First-principles data

formula & symmetry & case & functional & remark & result & measured \\
\hline
Bi1 K1 Li1 Rb1 & P2$_{1}$/m, no. 11 & - & HSE06 hybrid DFT & - & mean distance from Rb to its 15 nearest neighbours 4.112 Å; mean distance from K to its 15 nearest neighbours 4.113 Å & - \\
W2P & I4/mcm & - & RPA@r2SCAN & doubtful: it includes the strain energy of another functional's geometry & formation energy 0.0 eV/atom & - \\
FeSi & Pm-3m & at 12 GPa & r2SCAN meta-GGA & without LO-TO splitting & highest zone-center phonon 376 cm-1 & FeSi (cubic B20, P213) at ambient pressure: highest zone-centre phonon 454 cm⁻¹ (single crystal, 4 K, far-infrared reflectivity) \\
Cu1 In1 Te2 & I$\bar{4}$2d, no. 122 & ε$_{biax}$ = -1.5% in the (110) plane & HSE06 hybrid DFT & - & lattice constant a 6.240 Å; lattice constant c 12.34 Å; density 5.995 g/cm³; mean distance to the nearest neighbour 2.639 Å; shortest distance from Cu to its first shell of neighbours 2.588 Å; longest distance from Cu to its first shell of neighbours 2.599 Å & unstrained Cu1 In1 Te2 (chalcopyrite, I-42d): a = 6.179, c = 12.365 Å (298 K), density 6.02 g/cm³ \\
Al3 Cd3 O2 S1 Sb3 & Cm, no. 8 & - & SevenNet-l3i5 (machine-learned potential) & - & volume 24 Å³/atom & - \\
CoNi2 & I4/mmm & -0.5% biaxial strain in the (001) plane & PBEsol+DMFT & - & largest lasting moment of a d shell in the paramagnet 1.091 μB; largest instantaneous moment of a d shell 1.688 μB; mass enhancement of the quasiparticles 2.465 & - \\
Be1 S2 Zn1 & Pmc2$_{1}$, no. 26 & - & r2SCAN+SOC & - & theoretical smallest direct gap 3.878 eV & - \\
NaCl-type MgSe & - & - & PET-OMAD-S+D3(BJ) (machine-learned potential) & - & volume 19 Å³/atom & - \\
KGaF4 & P4/mmm & - & HSE06 hybrid DFT & - & density 3.327 g/cm³; mean distance from the K site to its 8 nearest neighbours 3.004 Å & - \\
Cr1 Hf2 Mn3 & R$\bar{3}$m, no. 166 & uniaxial strain ε = +1.5% along [1$\bar{1}$00] & r2SCAN+rVV10 & doubtful & theoretical band gap 0.0 eV & - \\
O6 Ra2 Ti1 Zr1 & Fm$\bar{3}$m, no. 225 & - & DFT (PBEsol) & doubtful & hole mass (harmonic mean over directions) 1.290 m_e & - \\
Ir3Ga2Al & P4/mmm & - & HSE06 hybrid DFT & - & bulk modulus 251 GPa & - \\
TiTa4NbC6 & P3m1 & - & r2SCAN meta-GGA & - & density of states within about 0.4 eV of the Fermi level 0.305 states/eV per atom & - \\
Na2 O6 Os1 Sr1 & Fm$\bar{3}$m, no. 225 & - & r2SCAN meta-GGA & without LO-TO splitting & highest zone-center phonon 884 cm-1 & - \\
Ba1 Br1 Lu1 O6 & P312, no. 149 & - & r2SCAN+D3(BJ)-ATM & - & lowest optical phonon at the zone centre (negative if imaginary) 28.43 cm⁻¹; mean electronic relative permittivity 3.571; long-wavelength refractive index (mean over directions) 1.890 & - \\
Co2 Cs1 O4 Rb3 & Amm2, no. 38 & - & DFT (PBEsol) & - & theoretical band gap 0.0 eV & - \\